half-Heusler TaIrGe, (110) biaxial strain, ε = +1.6%; HSE; calculated Eg: 1.57 eV [observed: unstrained TaIrGe (cubic half-Heusler (LiAlSi-type), F-43m): band gap 1.64 eV (ceramic, 300 K, UV-vis diffuse reflectance)]
dhcp palladium in P6_3/mmc, -1.6% [11-20] uniaxial strain; HSE12s; calculated Eg: 0.00 eV [observed: unstrained Pd (phase not stated): band gap 0 eV (a metal, no gap)]
Hf2TaVC4 in Cmmm, in the unit cell of Hf2TaNbC4; WC; calculated Eg: 0.00 eV
Ga5NP4 in Imm2; HSE; calculated Eg: 1.08 eV